First-principles data

[HSE06] delafossite AgInO₂, under biaxial strain of +0.8% in the (112̄0) plane: calculated direct band gap = 2.501 eV; vs expt.: unstrained AgInO2 (3-layer polytype, R-3m): smallest direct gap 3.0 eV (powder, diffuse reflectance)
[HSE06] ordered FrCs₃Te₁.₅Se₀.₅ (Fmm2, #42): calculated direct band gap = 2.436 eV
[HSE06] Ba3V2O8 (R-3m), -0.75% uniaxial strain along [1-100]: calculated direct band gap = 5.557 eV; vs expt.: unstrained Ba3V2O8 (rhombohedral, R-3m): optical gap 4.0 eV (fundamental absorption boundary, optical absorption)
[DSH] KNa2Au3P2 (R-3m): calculated direct band gap = 1.501 eV
[HSE06] PbBr3 (C2/m), +3.38% shear strain between [100] and [010]: calculated direct band gap = 2.891 eV
[HISS] Ge2 N2 O1 (Cmc2₁, #36), [010] axis strained uniaxially by +1%: calculated direct band gap = 5.500 eV
[HISS+SOC] GaAlAsSb (R3m): calculated direct band gap = 0.441 eV
[r2SCAN] Ge6Se5Te (C2/m) (remark: doubtful: the gap is so narrow that the bands may be crossed or inverted): calculated direct band gap = 0.100 eV
[HSE06] MgCd2Zn4O7 (Cm), +1% biaxial strain in the (001) plane, other dimensions held: calculated direct band gap = 2.390 eV, strain energy Es = 2.410 meV per atom, direction-averaged in-plane stress σip (positive for tension) = 3.513 GPa
[DD-RSH-CAM] Nb1 O4 Tl1 (Pnc2, #30): calculated direct band gap = 4.131 eV
[HSE06+D3(BJ)] t-Se, under 6 GPa pressure: calculated direct band gap = 0.836 eV; vs expt.: Se (P3221) at ambient pressure: smallest direct gap 1.95 eV (at an unstated temperature)
[HSE06] Al2 Ru1 Ti1 (F4̄3m, #216), under biaxial strain of +1.2% in the (001) plane: calculated direct band gap = 0.871 eV
[HSE06] MgMoN2 (P63/mmc), +6.75% shear strain between [0001] and [11-20]: calculated direct band gap = 2.341 eV
[HSE06] Pt1 Sb1 Y1 (F4̄3m, #216): calculated direct band gap = 0.797 eV; vs expt.: band gap 0.16 eV (high-temperature resistivity)
[TASK] Mg3Nb2O8 (R-3m), on the lattice of Mg3V2O8: calculated direct band gap = 5.334 eV
[r²SCAN+D3(BJ)] In1 S3 Y1 (Cmc2₁, #36), lattice parameters set to ScInS₃ values: calculated direct band gap = 2.266 eV
[r²SCAN+D4] Br1 H3 S1 (R3m, #160): calculated direct band gap = 4.893 eV
[HSEsol] Ca1 O2 (Cmcm, #63), under biaxial strain of -3% in the (001) plane: calculated direct band gap = 5.174 eV
[HSE06] Hf1 O3 Sr1 (Cmcm, #63), under biaxial strain of +1% in the (001) plane: calculated direct band gap = 5.676 eV; vs expt.: Hf1 O3 Sr1 (Pnma): band gap 6.1 eV (film, spectroscopic ellipsometry)
[r²SCAN+D3(BJ)] beta-cristobalite SiO2 (I-42d), +1.5% biaxial strain in the (110) plane: calculated direct band gap = 6.543 eV; vs expt.: unstrained SiO2 (P42/mnm): optical gap 8.75 eV (single crystal, 290 K, optical absorption threshold)
[HSE06] hexagonal GeSb₄Te₇, +1.5% [112̄0] uniaxial strain, lateral dimensions fixed: calculated direct band gap = 0.537 eV
[mBJ] Be1 S3 Se1 Zn3 (R3m, #160): calculated direct band gap = 3.733 eV
[HSE06] wurtzite Si₀.₅Ge₀.₅: calculated direct band gap = 1.144 eV
[TASK] Br4 In1 K1 Rb2 (P2/m, #10), [001] axis strained uniaxially by -1%: calculated direct band gap = 5.002 eV
[r²SCAN+D3(BJ)-ATM] ordered AgIn₀.₅Ga₀.₅Te₂ (I4̄2m, #121): calculated direct band gap = 0.221 eV; vs expt.: AgIn0.5Ga0.5Te2 (alloy, I-42d): band gap 1.16 eV (film, 295 K, optical absorption edge)
[HSE06] Cl1 Cs2 I3 Sr1 (Immm, #71): calculated direct band gap = 4.935 eV
[HSE06] GaAl4N5 (I4/m), +1.5% uniaxial strain along [001]: calculated direct band gap = 5.164 eV
[TASK] Ga2 Mg1 N4 Si1 (Pmm2, #25): calculated direct band gap = 2.771 eV
[M06-SX] KSnSb (P3m1): calculated direct band gap = 0.709 eV
[HSE06] H6 Na1 Os1 Y1 (F4̄3m, #216), under 8 GPa pressure: calculated direct band gap = 4.309 eV
[HSE06] Co1 Nb1 Pb1 (F4̄3m, #216): calculated direct band gap = 1.588 eV
[PBEsol] Na2ZnSiSe2S2 (C2): calculated direct band gap = 2.615 eV